Calculated properties

Ge4H, sheet, outermost H replaced by Cl | PBE+D3(BJ) | WF: 5.95 eV
AlB2-type ScB2 | r²SCAN (remark: doubtful: it includes the strain energy of another functional's geometry) | ΔEf: -0.91 eV atom⁻¹; vs measured: formation enthalpy -307 kJ/mol (298 K, solute-solvent drop calorimetry)
α-Ga2O3 | GGA-PBE | calculated band-gap energy: 2.40 eV; vs measured: band gap 5.1 eV (α, corundum)
Cu3Ni2 in Immm | PET-OMat-S (machine-learned potential) | ΔEf: 0.01 eV atom⁻¹
ZnSiO3 in Cm, V_{Si}^{0} center (4-fold site), 30 atoms per supercell, pure elements as reference | MACE-MPA-0 (machine-learned potential) | formation enthalpy: 9.22 eV
Co2FeSi in Fm-3m, (110) surface, 7.9 Å film | MACE-MPA-0 (machine-learned potential) | specific surface energy: 2.06 J/m2
ordered InAl0.25Ga0.75O3 in R3 | r²SCAN | directionally averaged hole effective mass (harmonic mean): 3.103 m₀
SnHfS4 in Imma | PET-MAD-S 1.6 (machine-learned potential) | ΔEf: -1.14 eV atom⁻¹
ordered LaNi2Si1.5Ge0.5 in Amm2 | revPBE (remark: doubtful: it includes the strain energy of another functional's geometry) | ΔEf: -0.71 eV atom⁻¹
ordered Ge0.5Si0.5O2 in P-421m, V_{Si}^{0} center, 24-atom supercell | GGA-PBE (remark: doubtful: the moment doesn't fit the electron count, so bands are partly filled on this k-mesh) | total magnetic moment per cell: 3.656 Bohr magnetons | largest single-site spin moment (m_max): 0.486 Bohr magnetons
stishovite (SiO2), (110) surface plane, 14.8-Å-thick slab | r²SCAN | electron affinity: 3.54 eV; vs measured: SiO2 (amorphous): electron affinity 0.9 eV (298 K)
MoReS2Te2 in P3m1 | optB88-vdW | electronic DOS in a window of about ±0.4 eV centered on the Fermi energy: 0.420 states/eV per atom
GaIn2Te2Se in P3m1, Zn_{Ga} center, substituted fraction x = 1/4 | GGA-PBEsol | electronic DOS in a window of about ±0.4 eV centered on the Fermi energy: 0.378 states/eV per atom
rhombohedral MoS2, sheet, number of layers: 3 | LDA (remark: doubtful) | ionization potential (IP): 5.61 eV; vs measured: MoS2 (2H monolayer, P63/mmc): ionisation energy 6.02 eV (monolayer, UPS)
ordered TiGa0.5Al0.5 in Pmmm, Ta_{Ti} center, +1% equibiaxial strain parallel to (001), a {100} plane of the underlying tetragonal lattice, Ta doping level 25% | GGA-PBEsol | electronic DOS in a window of about ±0.4 eV centered on the Fermi energy: 0.705 states/eV per atom
HfSi2N4 in Pm, V_{N}^{0} center (site 2 of 8), 28 atoms per supercell, pure elements as reference | LDA | formation enthalpy: 3.85 eV
ordered In0.5Al0.5P0.5Sb0.5 in P3m1 | r²SCAN | unit-cell parameter a: 4.218 Å | c: 7.076 Å
GaNi6Si in P4/mmm | revTPSS | largest single-site spin moment (m_max): 0.218 Bohr magnetons
Fe3Ga, (111) film, about 8 Å thick, with Ni for the outermost Fe | GGA-PBE | magnetic moment per atom: 1.09 μ_B/atom
NiTiGe (001) surface in Pnma, 3.5-Å-thick slab | BLYP (remark: doubtful: it includes the strain energy of another functional's geometry) | specific surface energy: 1.33 J/m2
fluorite-type LuH2 in Fm-3m, H_{i}^{0} center, 24-atom supercell | PBE+D3(BJ) | electronic DOS in a window of about ±0.4 eV centered on the Fermi energy: 0.175 states/eV per atom
ZrSi2 (001) surface in Cmcm, 5.5-Å-thick slab | LDA (remark: doubtful: it includes the strain energy of another functional's geometry) | specific surface energy: 1.93 J/m2
W3TaGe4Si4 in Cm | GGA-PBEsol | electronic DOS in a window of about ±0.4 eV centered on the Fermi energy: 0.242 states/eV per atom | WGeSi–TaGeSi mixing energy (Cm endmembers as reference): -8.041 meV atom⁻¹
LiC6 in P6/mmm, (10-10) surface, 7.5 Å film | MS2 (remark: doubtful: it includes the strain energy of another functional's geometry) | specific surface energy: 4.09 J/m2
ordered BaZn0.25Cd0.75OSe in Pm | PW91 | me*: 0.28 m₀
Ti3NbO8 in Cmmm | AM05 | electronic DOS in a window of about ±0.4 eV centered on the Fermi energy: 0.498 states/eV per atom
MoNb2CN2 (11-20) surface in P-6m2, 4.4-Å-thick slab | r²SCAN | WF: 3.97 eV
SiPCl in P1, Br_{Cl} center, substituted fraction x = 1/10 | r2SCAN+D4 | calculated largest eigenvalue gap in the neighborhood of the Fermi level: 0.792 eV | calculated electronic gap between occupied and empty levels: 0.792 eV
RuTi2Sr3O9 in P-3m1 | GGA-PBEsol | ΔEf: -2.81 eV atom⁻¹
TiPbO3 in Cmm2, In_{Pb} center, biaxial ε∥ = +1% on (110), 16.7% In | GGA-PBE | unit-cell parameter a: 5.405 Å | cell length b: 5.481 Å | c: 4.802 Å | average nearest-neighbor distance at the 4-coordinate dopant site: 2.302 Å | relative change in volume per atom: -0.185 %
AlAs in I-4m2, Se_{As} center, -1% (001) epitaxial strain, dopant fraction 1/27 | TPSS (remark: doubtful: it includes the strain energy of another functional's geometry) | substitution energy: 0.28 eV
Nb3ZrC4 in R-3m, B_{i}^{0} center, 32 atoms per supercell, pure elements as reference | revTPSS (remark: doubtful: it includes the strain energy of another functional's geometry) | formation enthalpy: 3.08 eV